Calculated properties

compound, symmetry, system, method, remark, static ε_r, measured
KZrO3, #12, -, GGA-PBEsol, -, 13.2, -
RbK2ReO4, #82, at 5 gigapascals, r²SCAN, -, 6.3, -
RbInO2, R-3m, -, r²SCAN, -, 10.5, -
MgTiSiO5, #9, -, r²SCAN, -, 45.6, -
Rb2TeO3, #150, -, GGA-PBEsol, -, 7.8, -
TlPbTeBr, #160, -, GGA-PBEsol, doubtful, 30.7, -
half-Heusler HfPtGe, F-43m, -, GGA-PBEsol, doubtful, 20.3, -
KNaLiVS4, #82, lattice parameters set to KNaLiVSe4 values, GGA-PBEsol, -, 13.6, -
CuGeNO, #26, -, GGA-PBEsol, doubtful, 9.0, -
BaRaSe2, #59, 2/2 superlattice, r²SCAN, -, 12.5, -
Be4Se3O, #215, "uniaxial ε_[110] = +2%, ε_⊥ = 0", GGA-PBEsol, -, 10.2, -
Rb2K2BeAsP, #160, -2% uniaxial deformation along [11-20], GGA-PBEsol, doubtful, 8.4, -
SrCaNBr, #186, -, r2SCAN+D4, -, 12.9, -
LaInO3, #194, -3% uniaxial deformation along [11-20], GGA-PBEsol, -, 23.5, "unstrained LaInO3 (orthorhombic perovskite, Pnma): static permittivity = 23.7 (single crystal)"
CsAlSeS, #40, -, GGA-PBEsol, -, 7.5, -
AsNO, #145, -, r²SCAN, -, 8.7, -